Simulation summary

compound  symmetry  system  observed  functional  remark  result
wurtzite GaN  P63mc  (10-10) surface, 11.0 Å film  bulk GaN (2H, P63mc): band gap = 3.39 eV (300 K)  PBE0@PBE  -  calculated bandgap 3.56 eV
niobium(III) nitride  -  slab cut parallel to the (10$\bar{1}$0) plane, slab thickness of about 8 Å  -  HSE06  doubtful: this k-mesh is coarse for a metal  electron work function 3.54 eV
Sn$_6$CuAg$_5$  R$\bar{3}$  -  -  RPBE  -  density of states within about 0.4 eV of the Fermi energy 0.374 states/eV per atom
scheelite hafnium germanate  -  -  a = 4.849 Å (scheelite, X-ray diffraction)  GGA-PBE  -  unit cell dimension a 4.900 Å; c lattice constant 10.64 Å
IrK$_4$O$_4$ (100) surface  I4/m  thickness t = 7.8 Å  -  PW91  doubtful: it includes the strain energy of another functional's geometry  surface energy γ 0.55 J m-2
Mn$_2$LaGe$_2$ (101) surface  I4/mmm  thickness t = 3.8 Å  -  GGA-PBE  -  net spin moment 1.31 μ_B/atom
GaCa$_2$Sb (010) surface  Amm2  thickness t = 9.2 Å  -  GGA-PBEsol  -  density of states within about 0.2 eV of the Fermi energy 0.686 states/eV per atom
Au$_2$Cs$_2$I$_5$Br  Fmm2  -  -  SevenNet-l3i5 (machine-learned potential)  -  formation energy per atom -0.86 eV atom⁻¹
elpasolite caesium silver antimony chloride  -  -  -  r²SCAN  -  formation energy per atom -1.53 eV atom⁻¹
PtSnS$_4$  P2/m  free-standing 2D crystal, thickness 1 layer  -  HSE06  -  E$_{vac}$ − E$_{VBM}$ 6.76 eV
YSc3In2N6  C2/m  (100) surface, 9.8 Å film  -  GGA-PBEsol  -  EA 4.17 eV
Ti$_2$Hf$_3$N$_5$ (100) surface  C2/m  thickness t = 13.6 Å  -  GGA-PBE  -  density of states within about 0.2 eV of the Fermi energy 0.479 states/eV per atom
ReSSe  R3m  free-standing 2D crystal, thickness 1 layer  -  PBE+D3(BJ)  -  electron work function 4.23 eV
zirconium titanate (100) surface  P2$_1$  thickness t = 9.9 Å  -  PBE+U  -  surface energy γ 1.24 J m-2
Sn$_2$Au (100) surface  Pbca  thickness t = 3.5 Å  -  GGA-PBE  -  electron work function 4.39 eV
TlAgTe (010) surface  Pnma  thickness t = 9.7 Å  -  HSE06@PBE  -  calculated bandgap 1.52 eV
LiNa$_3$H$_4$  Pm$\bar{3}$m  -  -  GGA-PBE  -  orientationally averaged effective hole mass (harmonic average) 1.035 m_e; arithmetic mean of the Voigt and Reuss shear moduli 22.36 GPa; modulus of elasticity (Hill average) 52.00 GPa; maximum phonon frequency at Γ (simulation cell) 911.7 cm-1
rhombohedral indium sesquioxide (0001) surface  -  thickness t = 4.9 Å  -  MACE-MPA-0 (machine-learned potential)  -  surface energy γ 1.15 J m-2
In$_4$PSb$_2$As  Pm  -  -  GGA-PBEsol  -  maximum phonon frequency at Γ (simulation cell) 295.4 cm-1; energy relative to the composition-weighted average of In$_4$PSb$_3$ and In$_4$PAs$_3$ in their Pmm2 forms 3.853 meV per atom
GaAlGeO5  Pc  -  -  GGA-PBE  -  unit cell dimension a 5.825 Å; cell parameter along the b axis 8.140 Å; c lattice constant 10.12 Å; cell angle beta (conventional cell) 125.2 °
Ti$_2$WNbO$_8$  Cm  neutral antisite W on the Ti sublattice (W$_{Ti}$) (site 1 of 2), 36-atom supercell, referenced to the pure elements  -  r²SCAN  doubtful  formation energy 4.58 eV
FeB-type titanium monosilicide (100) surface  -  thickness t = 13.1 Å  -  GGA-PBE  -  density of states within about 0.2 eV of the Fermi energy 0.552 states/eV per atom
Li2ZrTeO6  R3  -  optical gap = 4.06 eV (at an unstated temperature)  LDA  -  calculated widest DOS gap near the Fermi level E$_F$ 2.822 eV; calculated HOMO-LUMO gap 2.822 eV
Sn$_2$S$_3$Se  P3m1  Cl substitutional on S (Cl$_{S}$) (site 3 of 3), substitution level 1/12  -  LDA  doubtful: it includes the strain energy of another functional's geometry  energy of substitution -0.56 eV
BiSbTe$_3$  R3m  free-standing 2D crystal, 2L  -  r2SCAN+D3(BJ)  -  mean nearest-neighbour distance 3.056 Å; out-of-plane distance between the outermost atoms 17.88 Å; mean layer spacing 10.43 Å
Al$_2$InSc$_3$Y$_2$N$_8$  Pm  -  -  vdW-DF  doubtful: it includes the strain energy of another functional's geometry  energy relative to the composition-weighted average of YSc$_2$AlN$_4$ and YIn$_2$AlN$_4$ in their R3m forms 11.09 meV per atom
MgV2O6  C2/m  (010) surface, 3.5 Å film  -  GGA-PBE  -  EA 4.91 eV
Al6PAs5  Pm  -  -  PET-MAD-S 1.6 (machine-learned potential)  -  formation energy per atom -0.63 eV atom⁻¹
SnPbSTe (11$\bar{2}$0) surface  R3m  thickness t = 8.8 Å  -  HSE06@PBE  -  EA 3.44 eV
WSSe  Cm  free-standing 2D crystal, 2L  WSSe (P3m1): optical gap = 1.89 eV (film, 1 layer, 4 K, reflectance contrast and photoluminescence)  HSE06@PBE  -  calculated bandgap 1.82 eV
GaAlInSc$_2$N$_5$  Cm  -  -  GGA-PBE  -  ρ 5.612 g/cm3; mean nearest-neighbour distance 2.106 Å; unit cell dimension a 10.28 Å; cell parameter along the b axis 3.112 Å; c lattice constant 7.729 Å; cell angle beta (conventional cell) 117.3 °
GaIn$_5$Te$_6$  -  free-standing 2D crystal  -  GGA-PBEsol  -  formation energy per atom -0.27 eV atom⁻¹